{"compound": "tetragonal SrTe2", "space_group": "#140", "method": "r²SCAN+rVV10", "∂Eg/∂p [meV/GPa]": -16.6, "computed change in band gap per unit volumetric strain [eV]": 0.60, "computed slope of the minimum direct gap vs. ln(V/V0) [eV]": -0.53, "inverse volume compressibility [GPa]": 36.4}
{"compound": "monoclinic vanadium tetrafluoride", "space_group": "#14", "method": "r²SCAN+U+rVV10", "∂Eg/∂p [meV/GPa]": -18.1, "computed change in band gap per unit volumetric strain [eV]": 0.46, "computed slope of the minimum direct gap vs. ln(V/V0) [eV]": -0.06, "d ln μ/d ln V of the magnetic moment μ": 0.03, "inverse volume compressibility [GPa]": 25.5}
{"compound": "orthorhombic BaLaBiO4", "space_group": "#74", "method": "DFT (r2SCAN)", "∂Eg/∂p [meV/GPa]": 7.8, "computed change in band gap per unit volumetric strain [eV]": -0.74, "computed slope of the minimum direct gap vs. ln(V/V0) [eV]": -1.60, "inverse volume compressibility [GPa]": 94.6}
{"compound": "triclinic C12H14N2O3S", "space_group": "#2", "method": "r²SCAN+rVV10", "∂Eg/∂p [meV/GPa]": -89.8, "computed change in band gap per unit volumetric strain [eV]": 1.11, "computed slope of the minimum direct gap vs. ln(V/V0) [eV]": 1.15, "inverse volume compressibility [GPa]": 12.4}
{"compound": "monoclinic Ca2MoF8", "space_group": "#12", "method": "r²SCAN+U", "∂Eg/∂p [meV/GPa]": 19.6, "computed change in band gap per unit volumetric strain [eV]": -0.58, "computed slope of the minimum direct gap vs. ln(V/V0) [eV]": -0.76, "d ln μ/d ln V of the magnetic moment μ": 0.03, "inverse volume compressibility [GPa]": 29.7}
{"compound": "C8H12Ag2N4O6S", "space_group": "C2/c", "method": "r²SCAN+rVV10", "∂Eg/∂p [meV/GPa]": -99.7, "computed change in band gap per unit volumetric strain [eV]": 2.51, "computed slope of the minimum direct gap vs. ln(V/V0) [eV]": 2.51, "inverse volume compressibility [GPa]": 25.1}
{"compound": "TlSe-type thallium indium diselenide", "method": "r²SCAN+rVV10", "∂Eg/∂p [meV/GPa]": -84.6, "computed change in band gap per unit volumetric strain [eV]": 2.64, "computed slope of the minimum direct gap vs. ln(V/V0) [eV]": 2.64, "inverse volume compressibility [GPa]": 31.2, "lab value": "pressure slope of the gap -148 meV/GPa (TlSe type, single crystal, indirect gap, optical absorption)"}
{"compound": "NbRhS4", "space_group": "Pmn21", "method": "r²SCAN+rVV10", "∂Eg/∂p [meV/GPa]": -25.1, "computed change in band gap per unit volumetric strain [eV]": 0.88, "computed slope of the minimum direct gap vs. ln(V/V0) [eV]": 0.76, "inverse volume compressibility [GPa]": 35.1}
{"compound": "tetragonal Sr2CrSnO6", "space_group": "#123", "method": "r²SCAN+U", "∂Eg/∂p [meV/GPa]": 2.6, "computed change in band gap per unit volumetric strain [eV]": -0.45, "computed slope of the minimum direct gap vs. ln(V/V0) [eV]": -0.30, "d ln μ/d ln V of the magnetic moment μ": 0.56, "inverse volume compressibility [GPa]": 175}
{"compound": "cubic ZnCoFe4O8", "space_group": "#216", "method": "r²SCAN+U", "∂Eg/∂p [meV/GPa]": -19.6, "computed change in band gap per unit volumetric strain [eV]": 3.61, "computed slope of the minimum direct gap vs. ln(V/V0) [eV]": 1.53, "d ln μ/d ln V of the magnetic moment μ": 0.07, "inverse volume compressibility [GPa]": 184}
{"compound": "Cs2B12Br12", "space_group": "R-3", "method": "r²SCAN+rVV10", "∂Eg/∂p [meV/GPa]": -6.3, "computed change in band gap per unit volumetric strain [eV]": 0.07, "computed slope of the minimum direct gap vs. ln(V/V0) [eV]": 0.07, "inverse volume compressibility [GPa]": 10.4}
{"compound": "monoclinic C6H4CuN6O2", "space_group": "#11", "method": "r²SCAN+rVV10", "∂Eg/∂p [meV/GPa]": 52.0, "computed change in band gap per unit volumetric strain [eV]": -1.05, "computed slope of the minimum direct gap vs. ln(V/V0) [eV]": -0.85, "d ln μ/d ln V of the magnetic moment μ": 0.03, "inverse volume compressibility [GPa]": 20.2}
{"compound": "monoclinic indium germanate", "method": "DFT (r2SCAN)", "∂Eg/∂p [meV/GPa]": 55.6, "computed change in band gap per unit volumetric strain [eV]": -8.15, "computed slope of the minimum direct gap vs. ln(V/V0) [eV]": -8.15, "inverse volume compressibility [GPa]": 147}
{"compound": "monoclinic potassium bismuth tungstate", "space_group": "#15", "method": "DFT (r2SCAN)", "∂Eg/∂p [meV/GPa]": -54.6, "computed change in band gap per unit volumetric strain [eV]": 4.79, "computed slope of the minimum direct gap vs. ln(V/V0) [eV]": 4.36, "inverse volume compressibility [GPa]": 87.9}
{"compound": "trigonal Ba3SnNb2O9", "space_group": "#164", "method": "DFT (r2SCAN)", "∂Eg/∂p [meV/GPa]": -121, "computed change in band gap per unit volumetric strain [eV]": 12.4, "computed slope of the minimum direct gap vs. ln(V/V0) [eV]": 12.4, "inverse volume compressibility [GPa]": 103}
{"compound": "monoclinic Ba3Mn2V4O14F2", "space_group": "#12", "method": "r²SCAN+U", "∂Eg/∂p [meV/GPa]": -65.1, "computed change in band gap per unit volumetric strain [eV]": 3.58, "computed slope of the minimum direct gap vs. ln(V/V0) [eV]": 3.58, "d ln μ/d ln V of the magnetic moment μ": 0.04, "inverse volume compressibility [GPa]": 55.0}
{"compound": "ε-silver vanadium oxide", "method": "DFT (r2SCAN)", "∂Eg/∂p [meV/GPa]": -42.0, "computed change in band gap per unit volumetric strain [eV]": 3.12, "computed slope of the minimum direct gap vs. ln(V/V0) [eV]": 3.42, "inverse volume compressibility [GPa]": 74.4}
{"compound": "tetragonal CaZnF4", "space_group": "#141", "method": "DFT (r2SCAN)", "∂Eg/∂p [meV/GPa]": 12.5, "computed change in band gap per unit volumetric strain [eV]": -0.90, "computed slope of the minimum direct gap vs. ln(V/V0) [eV]": -0.94, "inverse volume compressibility [GPa]": 72.4}
{"compound": "monoclinic Ba2CoMnAl2F14", "space_group": "#15", "method": "r²SCAN+U", "∂Eg/∂p [meV/GPa]": -15.5, "computed change in band gap per unit volumetric strain [eV]": 1.18, "computed slope of the minimum direct gap vs. ln(V/V0) [eV]": 1.16, "d ln μ/d ln V of the magnetic moment μ": 0.01, "inverse volume compressibility [GPa]": 76.3}
{"compound": "perovskite YTiO3", "space_group": "#62", "method": "r²SCAN+U", "∂Eg/∂p [meV/GPa]": -12.5, "computed change in band gap per unit volumetric strain [eV]": 2.33, "computed slope of the minimum direct gap vs. ln(V/V0) [eV]": 1.47, "d ln μ/d ln V of the magnetic moment μ": 0.08, "inverse volume compressibility [GPa]": 186, "lab value": "bulk modulus 163 GPa (orthorhombic perovskite (GdFeO3 type), 295 K, synchrotron powder XRD in diamond-anvil cell)"}
{"compound": "monoclinic Ba6Sb2AsN", "space_group": "#14", "method": "r²SCAN+rVV10", "∂Eg/∂p [meV/GPa]": -23.4, "computed change in band gap per unit volumetric strain [eV]": 0.77, "computed slope of the minimum direct gap vs. ln(V/V0) [eV]": 0.77, "inverse volume compressibility [GPa]": 33.0}
{"compound": "rhombohedral MnFe3Sn2(PO4)6", "space_group": "#146", "method": "r²SCAN+U", "∂Eg/∂p [meV/GPa]": 12.9, "computed change in band gap per unit volumetric strain [eV]": -1.71, "d ln μ/d ln V of the magnetic moment μ": 0.01, "inverse volume compressibility [GPa]": 132}
{"compound": "LiMnTiF6", "space_group": "P321", "method": "r²SCAN+U", "∂Eg/∂p [meV/GPa]": -7.1, "computed change in band gap per unit volumetric strain [eV]": 0.57, "computed slope of the minimum direct gap vs. ln(V/V0) [eV]": 0.56, "d ln μ/d ln V of the magnetic moment μ": 0.04, "inverse volume compressibility [GPa]": 81.5}
{"compound": "Sr2ZnAsP", "space_group": "Cmc21", "method": "r²SCAN+rVV10", "∂Eg/∂p [meV/GPa]": 52.1, "computed change in band gap per unit volumetric strain [eV]": -2.64, "computed slope of the minimum direct gap vs. ln(V/V0) [eV]": -2.64, "inverse volume compressibility [GPa]": 50.5}
{"compound": "BaAl2P2", "space_group": "P21/c", "method": "DFT (r2SCAN)", "∂Eg/∂p [meV/GPa]": 16.1, "computed change in band gap per unit volumetric strain [eV]": -0.78, "computed slope of the minimum direct gap vs. ln(V/V0) [eV]": -0.90, "inverse volume compressibility [GPa]": 48.6}
{"compound": "orthorhombic tungsten(VI) dichloride dioxide", "space_group": "#26", "method": "r²SCAN+rVV10", "∂Eg/∂p [meV/GPa]": -118, "computed change in band gap per unit volumetric strain [eV]": 2.22, "computed slope of the minimum direct gap vs. ln(V/V0) [eV]": 2.29, "inverse volume compressibility [GPa]": 18.8}
{"compound": "triclinic AgPtF6", "space_group": "#2", "method": "DFT (r2SCAN)", "∂Eg/∂p [meV/GPa]": 11.5, "computed change in band gap per unit volumetric strain [eV]": -0.39, "computed slope of the minimum direct gap vs. ln(V/V0) [eV]": -0.36, "d ln μ/d ln V of the magnetic moment μ": 0.00, "inverse volume compressibility [GPa]": 33.9}
{"compound": "hexagonal magnesia", "space_group": "#186", "method": "DFT (r2SCAN)", "∂Eg/∂p [meV/GPa]": 45.5, "computed change in band gap per unit volumetric strain [eV]": -5.72, "computed slope of the minimum direct gap vs. ln(V/V0) [eV]": -5.72, "inverse volume compressibility [GPa]": 126, "lab value": "MgO (Fm-3m): bulk modulus 167 GPa (300 K)"}
{"compound": "rhombohedral SrMo(BO3)2", "space_group": "#148", "method": "r²SCAN+U", "∂Eg/∂p [meV/GPa]": 0.2, "computed change in band gap per unit volumetric strain [eV]": -0.02, "computed slope of the minimum direct gap vs. ln(V/V0) [eV]": -0.53, "d ln μ/d ln V of the magnetic moment μ": 0.08, "inverse volume compressibility [GPa]": 113}
{"compound": "monoclinic CrSO4·3H2O", "space_group": "#9", "method": "r²SCAN+U", "∂Eg/∂p [meV/GPa]": -18.7, "computed change in band gap per unit volumetric strain [eV]": 0.73, "computed slope of the minimum direct gap vs. ln(V/V0) [eV]": 0.61, "d ln μ/d ln V of the magnetic moment μ": 0.02, "inverse volume compressibility [GPa]": 39.4}
{"compound": "AgMgVO4", "space_group": "I-4", "method": "DFT (r2SCAN)", "∂Eg/∂p [meV/GPa]": -32.3, "computed change in band gap per unit volumetric strain [eV]": 1.95, "computed slope of the minimum direct gap vs. ln(V/V0) [eV]": 1.71, "inverse volume compressibility [GPa]": 60.3}
{"compound": "orthorhombic CaNi2O3(O2)", "space_group": "#59", "method": "r²SCAN+U", "∂Eg/∂p [meV/GPa]": 40.5, "computed change in band gap per unit volumetric strain [eV]": -3.82, "computed slope of the minimum direct gap vs. ln(V/V0) [eV]": -3.82, "d ln μ/d ln V of the magnetic moment μ": 0.85, "inverse volume compressibility [GPa]": 94.4}